| compound | space group | case | method | remark | result | observed |
|---|---|---|---|---|---|---|
| Pb4SSe3 | Pmm2 | - | r2SCAN+rVV10 | - | calculated band gap 1.06 eV | - |
| rutile MoO2 | P42/mnm | - | PBEsol | doubtful | largest atomic spin magnetic moment 1.654 μ_B | - |
| MnCu3N | P4/mmm | - | PBEsol | not the ground state; doubtful | ΔEf 0.08 eV per atom | - |
| N5Sc4Y | R-3m, no. 166 | - | MACE-MPA-0 (machine-learned potential) | without LO-TO splitting | maximum zone-center phonon frequency (no LO-TO splitting) 628 cm-1 | - |
| Ni2Pd | C2/c, no. 15 | biaxially strained by -1.6% in the (010) plane | EAM (force field) | - | energy relative to the unstrained structure 5.223 meV atom⁻¹; half-trace of the in-plane stress tensor (compression negative) -4.306 GPa | - |
| rock-salt MgS | Fm-3m | - | PBEsol | without LO-TO splitting | maximum zone-center phonon frequency (no LO-TO splitting) 245 cm-1 | highest zone-centre phonon 240 cm⁻¹ (infrared spectroscopy) |
| ordered Mg0.4Hg0.6Te | Imm2, no. 44 | - | PBEsol | - | a-axis lattice constant 4.612 Å; lattice constant b 22.97 Å; unit cell dimension c 6.438 Å; density ρ 6.273 g/cc; nearest-neighbor distance averaged over all atoms 2.798 Å; d_min(Te–first shell) 2.786 Å | - |
| FeSiY | P4/nmm, no. 129 | - | SevenNet-0 (machine-learned potential) | - | ΔEf -0.68 eV per atom | - |
| HgPPt5 | P4/mmm, no. 123 | - | PET-OMAD-S (machine-learned potential) | - | ΔEf -0.25 eV per atom | - |
| AgAlMn2O6 | P4/mmm, no. 123 | - | PBEsol | doubtful: it includes the strain energy of another functional's geometry | ΔEf -1.34 eV per atom | - |
| cubic calcium difluoride | - | -0.5% [001] uniaxial strain | PBE | without LO-TO splitting | maximum zone-center phonon frequency (no LO-TO splitting) 312 cm-1 | unstrained CaF2 (fluorite, Fm-3m): highest zone-centre phonon 323 cm⁻¹ (single crystal, 300 K, Raman spectroscopy) |
| ordered ReSe0.25Te1.75 | P3m1, no. 156 | - | PBEsol | doubtful: it includes the strain energy of another functional's geometry | ΔEf 0.23 eV per atom | - |
| CeOSe | F-43m, no. 216 | - | PBE+D3(BJ) | doubtful | effective mass of electrons 3.18 m_0 | - |
| HfNiSi2 | Pmn21, no. 31 | biaxially strained by +2.25% in the (001) plane | LDA | - | electronic density of states near the Fermi level (within about 0.2 eV) 0.299 states/eV per atom | - |
| alpha-trisilicon tetranitride | P31c, no. 159 | - | HSE06@PBE | - | calculated smallest direct gap 6.197 eV | optical gap 5.6 eV (powder, diffuse reflectance edge) |
| KO6ScTi2 | Pmm2, no. 25 | - | SevenNet-0 (machine-learned potential) | - | lowest q = 0 optical phonon frequency ν_opt (minus sign if imaginary) -87.21 cm-1 | - |
| AlInO3 | R3c, no. 161 | - | PBEsol | - | bulk modulus 181 GPa | - |
| ordered Hf0.25Zr0.75S2 | C222, no. 21 | - | LDA | - | V/N 22.2 Å³ per atom | - |
| LiPdPt6 | P4/mmm, no. 123 | - | PW91 | - | electronic density of states near the Fermi level (within about 0.2 eV) 1.065 states/eV per atom | - |
| SrPbSn | P63/mmc | - | PBEsol | - | ΔEf -0.43 eV per atom | - |
| alpha-cristobalite germanium oxide | P41212, no. 92 | +0.5% [110] uniaxial strain | LDA | - | calculated band gap 3.02 eV | unstrained GeO2 (amorphous): optical gap 5.6 eV (absorption edge, fused glass) |
| ordered Hf0.8Zr0.2N | I4/m, no. 87 | biaxially strained by -1.6% in the (001) plane | PET-OMAD-S (machine-learned potential) | - | energy relative to the unstrained structure 12.49 meV atom⁻¹; half-trace of the in-plane stress tensor (compression negative) -11.19 GPa | - |
| La2YLuO6 | P3m1 | +1.5% uniaxial strain along [11-20] | PBE | - | a-axis lattice constant 3.774 Å; unit cell dimension c 11.93 Å; density ρ 7.102 g/cc; nearest-neighbor distance averaged over all atoms 2.321 Å; d_min(La–first shell) 2.304 Å; longest La bond length in the first coordination shell 2.763 Å | - |
| CoFe2 | Cmmm, no. 65 | with the lattice vectors of CoAl2 | LDA | - | nearest-neighbor distance averaged over all atoms 2.505 Å; average distance from the Fe site to its first coordination shell 2.655 Å | - |